Simulation summary

Compound	Space group	Case	Functional	Result	experiment
Y2Sc3GaN6	C2/m	-	vdW-DF2	calculated VBM–CBM gap 0.53 eV	-
Au1 Bi5 Ca8	#82	neutral V(Bi) defect (site 1 of 2), supercell of 28 atoms	hybrid DFT (HSE06)	calculated largest E_g near the Fermi energy 0.512 eV; calculated HOMO-LUMO energy gap ΔE_HL 0.000 eV; total magnetization of the cell 1 Bohr magnetons; largest atomic spin magnetic moment 0.107 Bohr magnetons	-
ordered HfTe0.25Se0.75	#5	-	DFT-PBEsol	calculated VBM–CBM gap 0.00 eV	-
O6 Ta2 V1	#162	neutral H(i) defect, supercell of 27 atoms	WC	calculated HOMO-LUMO energy gap ΔE_HL 0.104 eV	-
6H-PbI2	-	2D sheet, 1-layer	r2SCAN+D3(BJ)	calculated VBM–CBM gap 2.97 eV	PbI2 (R-3m): band gap = 2.8 eV (film, 2 layers, scanning tunnelling spectroscopy)
ordered ZrSe1.75S0.25	#160	-	DFT-PBEsol	elastic Debye temperature θ_D 242.7 K	-
ScAg8	I4/mmm	(100) surface, 8.6 Å film	DFT (r2SCAN)	workfunction 4.28 eV	-
Co4 Fe3 Si1	#139	neutral V(Fe) defect (8-fold site), supercell of 32 atoms	r2SCAN+rVV10	electronic density of states near the Fermi level (within about 0.4 eV) 0.303 states/eV per atom; spin polarisation in the vicinity of the Fermi level 9.56 %; total magnetization of the cell 56.1 Bohr magnetons; largest atomic spin magnetic moment 3.090 Bohr magnetons	-
ilmenite-type NaMnCl3	-	-	hybrid DFT (HSE06)	lattice parameter along the a axis 6.628 Å; unit-cell parameter c 18.75 Å; volumetric mass density 2.575 g/cm^3; mean NN distance 2.575 Å; minimum distance between any two atoms 2.530 Å	a = 6.591, c = 18.627 Å (diffraction), density = 2.62 g/cm³ (ilmenite type, 293 K, immersion in toluene)
(110)-oriented Ag1 Au1 Sn1 surface	#216	film thickness 6.8 Å	DFT (r2SCAN)	electronic density of states near the Fermi level (within about 0.2 eV) 0.432 states/eV per atom	-
(001)-oriented Al1 Co1 Ti1 surface	#63	film thickness 4.0 Å	DFT (r2SCAN)	electronic density of states near the Fermi level (within about 0.2 eV) 1.112 states/eV per atom	-
Ti5C4O	R-3m	P substituting for C (site 1 of 2), 1 in 16	DFT-PBEsol	substitution energy E_sub 1.41 eV	-